{"formula": "NbMo₂", "sg": "Cmcm, orthorhombic", "case": "at p = 2 GPa", "xc": "SevenNet-l3i5 (machine-learned potential)", "volume [Å^3/atom]": 16}
{"formula": "Mg₄Te₃O", "sg": "P4̄3m, cubic", "xc": "rVV10", "lowest optical phonon frequency at Γ (imaginary shown as negative) [cm⁻¹]": 55.61}
{"formula": "beta-AuSe", "case": "+1.5% [001] uniaxial strain", "xc": "HISS+SOC", "remark": "doubtful", "calculated minimum direct band gap [eV]": 1.814}
{"formula": "CdZn₅S₄Se₂", "sg": "P3m1, trigonal", "case": "at p = 2 GPa", "xc": "DFT (r2SCAN)", "static relative permittivity": 9}
{"formula": "Li₂PbGeCl₆", "sg": "R3, rhombohedral", "xc": "MACE-MPA-0 (machine-learned potential)", "Voigt–Reuss–Hill shear modulus [GPa]": 6.41, "aggregate Young's modulus Y (VRH) [GPa]": 16.62, "elastic stiffness c11 [GPa]": 28.87, "elastic stiffness c12 [GPa]": 15.39, "elastic stiffness c13 [GPa]": 5.80, "elastic stiffness c33 [GPa]": 18.15}
{"formula": "HfSn2GeO8", "sg": "Cmm2", "xc": "DFT (PBEsol)", "hole effective mass (harmonic mean over directions) [m_e]": 1.603, "Voigt–Reuss–Hill shear modulus [GPa]": 100.3, "aggregate Young's modulus Y (VRH) [GPa]": 259.2, "polycrystalline Poisson's ratio ν (Hill average)": 0.291, "longitudinal sound velocity vl (polycrystalline) [km s⁻¹]": 6.795}
{"formula": "ordered In₀.₅Ga₀.₅P", "sg": "Pmc2₁, orthorhombic", "observed": "In0.5Ga0.5P (alloy, F-43m): band gap = 1.9 eV (295 K)", "xc": "DFT (PBEsol)", "calculated electronic band gap [eV]": 1.0}
{"formula": "MgBi₂Te₄", "sg": "R3̄m, rhombohedral", "case": "+1.2% shear, axes [0001] and [11̄00]", "xc": "rVV10", "E_strained − E_unstrained [meV/atom]": 0.335, "τ [GPa]": 0.270}
{"formula": "AcSBr", "sg": "P4/nmm, tetragonal", "xc": "DFT (r2SCAN)", "formation energy per atom [eV per atom]": -2.6}
{"formula": "Hf2Ta2CN3", "sg": "Cmmm", "xc": "DFT (PBEsol)", "remark": "without LO-TO splitting", "highest phonon wavenumber at q = 0 (without LO–TO splitting) [cm⁻¹]": 681}
{"formula": "Ag₉Au", "sg": "P4/mmm, tetragonal", "xc": "EAM (force field)", "elastic stiffness c44 [GPa]": 46.64, "polycrystalline Poisson's ratio ν (Hill average)": 0.368, "longitudinal sound velocity vl (polycrystalline) [km s⁻¹]": 3.604, "polycrystalline transverse sound velocity [km s⁻¹]": 1.647, "elastic Debye temperature θD [K]": 214.8}
{"formula": "ordered ScMoSn₀.₇₅Ge₀.₂₅", "sg": "I4mm, tetragonal", "xc": "DFT (PBEsol)", "volume [Å^3/atom]": 19}